{"formula": "orthorhombic CoSmGe", "sg": "Pnma, #62", "xc": "r2SCAN", "remark": "4f levels left out", "calculated energy gap [eV]": 0.0}
{"formula": "PrNi4As2", "sg": "P42/mnm", "xc": "r2SCAN", "remark": "4f levels left out", "calculated energy gap [eV]": 0.0}
{"formula": "tetragonal ZnLi2SiTe4", "sg": "I-42m, #121", "xc": "HSE06", "calculated energy gap [eV]": 1.8}
{"formula": "ScP3O9", "sg": "Cc", "xc": "HSE06", "calculated energy gap [eV]": 7.4}
{"formula": "monoclinic In2ZnTeSe3", "sg": "P2/m, #10", "xc": "r2SCAN+rVV10", "calculated energy gap [eV]": 1.1}
{"formula": "tetragonal strontium orthostannate (Sr2SnO4)", "sg": "P42/ncm, #138", "xc": "HSE06", "calculated energy gap [eV]": 4.6, "lab value": "Sr2SnO4 (Cmce): optical gap = 4.6 eV (roughly, at an unstated temperature, by optical absorption)"}
{"formula": "low-temperature Ru2Ge3", "xc": "DD-r2SCANH with spin-orbit coupling", "calculated energy gap [eV]": 0.7, "lab value": "band gap = 0.52 eV (low-temperature, thermal gap)"}
{"formula": "TiMnSb", "sg": "P4/nmm", "xc": "r2SCAN", "calculated energy gap [eV]": 0.0}
{"formula": "rhombohedral BiMg2N", "sg": "R-3m, #166", "xc": "HSE06", "calculated energy gap [eV]": 0.0}
{"formula": "Lu6MoSb2", "sg": "P-62m", "xc": "r2SCAN", "calculated energy gap [eV]": 0.0}
{"formula": "orthorhombic V2MnO5", "sg": "Cmcm, #63", "xc": "r2SCAN+U", "calculated energy gap [eV]": 1.1}
{"formula": "monoclinic TaSnO3", "sg": "C2, #5", "xc": "HSE06", "remark": "without spin-orbit coupling", "calculated energy gap [eV]": 0.1}
{"formula": "tetragonal ordered AgIn0.5Ga0.5Se2", "sg": "I-42m, #121", "xc": "HSE06", "calculated energy gap [eV]": 0.8, "lab value": "AgIn0.5Ga0.5Se2 (alloy, I-42d): band gap = 1.4 eV (optical transmission edge)"}
{"formula": "trigonal ZnMg2P2", "sg": "P3m1, #156", "xc": "r2SCAN", "calculated energy gap [eV]": 1.4}
{"formula": "cubic iron orthogermanate (Fe2GeO4)", "sg": "Fd-3m, #227", "xc": "HSE06", "calculated energy gap [eV]": 1.7, "lab value": "optical gap = 2.3 eV (spinel, single crystal, approximate, optical absorption edge)"}
{"formula": "monoclinic V3KO7", "sg": "C2/m, #12", "xc": "HSE06", "calculated energy gap [eV]": 1.9}
{"formula": "1:2 ordered perovskite barium cobalt tantalate", "xc": "r2SCAN+U", "calculated energy gap [eV]": 2.9}
{"formula": "Na5Au10Ga16", "sg": "P63/m", "xc": "r2SCAN", "calculated energy gap [eV]": 0.0}
{"formula": "MgTiN2", "sg": "P2/c", "xc": "HSE06", "calculated energy gap [eV]": 1.4}
{"formula": "tetragonal BeHgTe2", "sg": "I-42d, #122", "xc": "HSE06", "calculated energy gap [eV]": 1.9}
{"formula": "tetragonal Dy2CO", "sg": "I41/amd, #141", "xc": "HSE06", "remark": "4f levels left out", "calculated energy gap [eV]": 0.0}
{"formula": "BiAuO2", "sg": "P21/m", "xc": "G0W0 with spin-orbit coupling", "calculated energy gap [eV]": 1.8}
{"formula": "In3AlO6", "sg": "Ia-3", "xc": "HSE06", "calculated energy gap [eV]": 3.1}
{"formula": "monoclinic CrP2O7", "sg": "P21, #4", "xc": "HSE06", "calculated energy gap [eV]": 2.1}